- Ir₄Bi₄TeSe₃ (space group R3): DFT (PBEsol) (remark: doubtful) static relative permittivity 35
- SrAlInSnO₆ (space group R3): DFT (PBEsol) average volume per atom 12 A^3/atom
- HfZr₄Au (space group P4/mmm): PET-OMAD-S (machine-learned potential) K0 98 GPa
- Cu₃VS₃Se (space group R3m): MACE-MPA-0 (machine-learned potential) frequency of the lowest Γ-point optical mode (negative values denote imaginary frequencies) 84.21 1/cm
- In₂SiSTe₂ (space group P3m1): DFT-LDA (remark: doubtful: it relaxed to a cell whose proportions differ from the given one's by over 8%) formation energy -0.2 eV per atom
- MgRh₂CuB (space group P4/mmm): SevenNet-l3i5 (machine-learned potential) K0 163 GPa
- TiNb₅In₂ (space group I4/mmm): DFT (PBEsol) DOS within ~0.2 eV of EF 0.672 states/eV per atom, Hill shear modulus 60.78 GPa, modulus of elasticity (Hill average) 160.6 GPa, elastic modulus C11 256.5 GPa, elastic modulus C12 86.93 GPa, elastic modulus C13 120.0 GPa
- Si₃GeSn₂ (space group I4̄m2), +3% biaxial strain in the (001) plane, other dimensions held: DFT (PBEsol) strain-induced change in total energy 19.36 meV atom⁻¹, mean biaxial stress (tension positive) 3.908 GPa
- Al2Ir (space group C2/m): DFT (PBEsol) electrical resistivity at 300 K 30 μΩ·cm
- CaAgIn5 (space group P4/mmm): hybrid DFT (HSE06) (remark: doubtful: it includes the strain energy of another functional's geometry) formation energy -0.2 eV per atom
- LiAgSe (space group P6₃/mmc): hybrid DFT (HSE06) average volume per atom 19 A^3/atom
- PtSiP2 (space group P-4m2): revTPSS formation energy -0.2 eV per atom
- K₃HCl₂ (space group P3̄m1), +1.5% uniaxial strain along [11-20]: DFT-LDA strain-induced change in total energy 0.358 meV atom⁻¹, tension-positive uniaxial stress 0.301 GPa
- IrSbTe (space group Pca2₁): DFT (PBEsol) (remark: doubtful) orientationally averaged effective hole mass (harmonic average) 0.281 m₀
- TiWCoCu (space group Pmmm), -1% uniaxial strain along [001]: hybrid DFT (HSE06) DOS within ~0.2 eV of EF 0.621 states/eV per atom, mean Fermi velocity ⟨vF⟩ 4.613 10⁵ m/s
- LaOsGe₃ (space group I4mm): PET-OMat-S (machine-learned potential) average volume per atom 21 A^3/atom
- Mg₃HgZn₂Te₆ (space group P3m1): DFT-LDA average volume per atom 31 A^3/atom
- tristrontium diarsenide (space group P3̄m1): r²SCAN+D4 calculated lowest direct bandgap 1.305 eV
- lead(II) metasilicate (space group Pm3̄m), -4.5% biaxial strain in the (001) plane, other dimensions held: DFT (PBEsol) frequency of the lowest Γ-point optical mode (negative values denote imaginary frequencies) 172.3 1/cm, average ε∞ 6.074, isotropically averaged refractive index n(λ → ∞) 2.465; vs expt.: unstrained PbSiO3 (monoclinic): refractive index = 1.961 (at 589 nm, anisotropic crystal)
- Pb4Cd2S3Se3 (space group C2/m), +2.25% uniaxial strain along [010]: evGW0@r²SCAN calculated energy gap 0.9 eV
- TaNbRu₃Co₃ (space group P4mm): SevenNet-0 (machine-learned potential) (remark: without LO-TO splitting) highest-frequency Γ mode without LO–TO splitting 203 1/cm
- Pb2ZrTiO6 (space group Cm), -1.5% biaxial strain in the (010) plane: DFT (PBEsol) strain-induced change in total energy 4.436 meV atom⁻¹, mean biaxial stress (tension positive) -3.573 GPa
- Ta₆Ag₃Au (space group Amm2): optB88-vdW (remark: doubtful: it includes the strain energy of another functional's geometry) energy relative to the composition-weighted average of Ta₃Au₂ and Ta₃Ag₂ in their I4/mmm forms -6.030 meV atom⁻¹
- CsNaCdO₂ (space group C2/m): hybrid DFT (HSE06) calculated lowest direct bandgap 2.554 eV
- TlHCl2 (space group R-3m): DD-r²SCANH+SOC calculated energy gap 6.1 eV
- carbon (space group Fd3̄m): PET-OMAD-S (machine-learned potential) (remark: without LO-TO splitting) highest-frequency Γ mode without LO–TO splitting 1273 1/cm; vs expt.: highest zone-centre phonon = 1332 cm⁻¹ (diamond, single crystal, Raman)
- ScInN₂ (space group P4̄m2), -1.5% uniaxial strain along [001]: DFT (PBEsol) average volume per atom 15 A^3/atom
- SrAg₅ (space group F4̄3m): HISS average volume per atom 22 A^3/atom; vs expt.: SrAg5 (P6/mmm): volume = 21.29 Å³/atom (diffraction)
- W3Cu (space group Immm): DFT (r2SCAN) DOS within ~0.2 eV of EF 0.647 states/eV per atom, mean Fermi velocity ⟨vF⟩ 4.045 10⁵ m/s, Drude ħω_p (rms average over x, y and z) 4.871 eV, product of resistivity and electron mean free path, averaged over directions 10.46 10⁻¹⁶ Ω m²
- SrYAuS₃ (space group Cmcm): hybrid DFT (HSE06) average volume per atom 23 A^3/atom
- Ga₄B₂As₃Sb₃ (space group P3m1): N12 formation energy 0.2 eV per atom
- Zn₄Se₃Te (space group Pmm2), +1.8% shear strain between [100] and [001]: DFT-LDA strain-induced change in total energy 0.362 meV atom⁻¹, shearing stress 0.292 GPa